Simulation summary

Compound	Space group	experiment	Theory	Remark	Result
monoclinic Pd3 Sr3 Zn1	C2/m	-	DFT-r2SCAN	-	4d orbital population per Pd atom (occupied states) 9.7; barycentre of the filled part of the Pd 4d band referenced to the Fermi energy -2.70 eV; 3d orbital population per Zn atom (occupied states) 10; barycentre of the filled part of the Zn 3d band referenced to the Fermi energy -7.26 eV
hexagonal Mn1 O3 Sc1	P63cm	-	r²SCAN+U shifted to the HSE06 gap	-	refractive index perpendicular to the c axis at 589 nm 2.20; refractive index for 589 nm light polarised parallel to the c-axis 2.30
Dy8Rh5C12	C2/m	-	DFT-r2SCAN	-	density of electronic states at εF 0.20 per eV per atom
rhombohedral Ag2 Mg1 Y4 Zn1	R-3m	-	DFT-r2SCAN	-	abs. cross section per particle volume (small sphere in water, 400–700 nm) 23 μm²/μm³; abs. cross section per particle volume (small sphere in water, 700–1350 nm) 8.7 μm²/μm³
SrPO3F	P21/c	-	DFT-HSE06	-	calculated smallest direct band-gap energy Eg,dir 7.56 eV; calculated SOC-corrected band gap 7.43 eV
Ba3Ag3Sn8	C2/m	-	DFT-r2SCAN	-	density of electronic states at εF 0.31 per eV per atom
orthorhombic Co3 Nb2 Ni3	Pmmm	-	DFT-r2SCAN	-	density of electronic states at εF 0.55 per eV per atom
LiMn2O4	C2/m	LiMn2O4 (cubic spinel, Fd-3m): bulk modulus = 119 GPa (powder, 300 K, high-pressure synchrotron XRD)	r²SCAN+U	-	bulk modulus K 132 GPa
rhombohedral Fe1 H6 Pa1	R-3m	-	DFT-r2SCAN	-	closest Fe–H contact distance 1.55 angstrom; closest Pa–H contact distance 2.38 angstrom
hexagonal Sn1 Sr1 Zn1	P63/mmc	-	DFT-HSE06	-	calculated VBM–CBM gap 0.00 eV
monoclinic Ir1 Sn1 Sr1	C2/m	-	DFT-r2SCAN	-	Sr-4d N(EF) per eV per Sr atom 0.15; Ir-5d N(EF) per eV per Ir atom 0.53; Sn-5s N(EF) per eV per Sn atom 0.017; Sn-5p N(EF) per eV per Sn atom 0.29
KSrTbBr6	P-31c	-	r²SCAN+rVV10	4f levels left out	E_hull 38 meV per atom; density ρ 3.82 g/cm^3
Ba8H2As4O	I4/mmm	-	r²SCAN+rVV10	-	energy separation between the two highest valence bands 0.00 eV
orthorhombic Pt1 Rh1 Si4 Y2	Amm2	-	DFT-r2SCAN	metallic, and in good metals electrons carry most of the heat	Pugh's ratio B/G 2.57; compressional wave velocity 5.48 km s⁻¹; shear wave velocity 2.77 km s⁻¹; average elastic wave velocity vm 3.11 km s⁻¹; ΘD 354 K; lower limit of lattice thermal conductivity 0.90 W/mK
rhombohedral Ca3 La1 O6 Rh1	R-3c	-	DFT-r2SCAN	-	volume per atom 13.2 Å³/atom
orthorhombic Au2 Mg5 Pt1	Pbam	-	DFT-r2SCAN	-	imaginary part of the interband dielectric function at 3 eV 5.6; imaginary part of the interband dielectric function at 5 eV 3.2
monoclinic Ac1 Li1 Pb1 S3	P21/m	-	r²SCAN+rVV10	-	calculated smallest direct band-gap energy Eg,dir 2.45 eV; calculated SOC-corrected band gap 2.16 eV
monoclinic F2 Ni1 S6	C2/m	-	r²SCAN+rVV10 shifted to the HSE06 gap	-	optical absorption edge at 1 μm⁻¹ (direct transitions only) 3.04 eV; calculated onset energy in excess of the band gap Eg 0.44 eV; optical absorption edge at 10 μm⁻¹ (direct transitions only) 3.76 eV; coefficient of direct absorption for 589 nm light 0.00 per μm; ideal solar cell efficiency for a 0.5 μm thick absorber with direct absorption only 3.7 %
trigonal Ba3 Ga2 O8 Ti1	P-3m1	-	DFT-r2SCAN	-	electron effective mass in the ab plane 3.2 mₑ; electron effective mass along [001] 15 mₑ
tetragonal Cr1 F1 Sb2	I4/mmm	-	DFT-r2SCAN	-	calculated SOC-corrected band gap 0.00 eV
C19H14F2O5	P-1	-	DFT-HSE06	-	calculated VBM–CBM gap 3.63 eV
orthorhombic Li1 Np2 Rb1 Se4	Cmcm	-	r²SCAN+rVV10	-	Vzz(Rb) 1.42 ×10²¹ V/m²; rubidium electric field gradient (EFG) asymmetry parameter 0.83; absolute value of eQV_zz/h at the rubidium nucleus 4.57 MHz; Rb NQR frequency ν_NQR (highest line) 2.54 MHz; Vzz(Li) -0.058 ×10²¹ V/m²; lithium electric field gradient (EFG) asymmetry parameter 0.26
monoclinic CsWCl6 (cesium hexachlorotungstate(V))	C2/c	-	DFT-HSE06	-	calculated VBM–CBM gap 1.31 eV
triclinic F3 O3 V2	P1	-	DFT-HSE06	-	largest unsigned sphere-projected magnetic moment among vanadium sites 0.76 μB; largest unsigned sphere-projected magnetic moment among oxygen sites 0.13 μB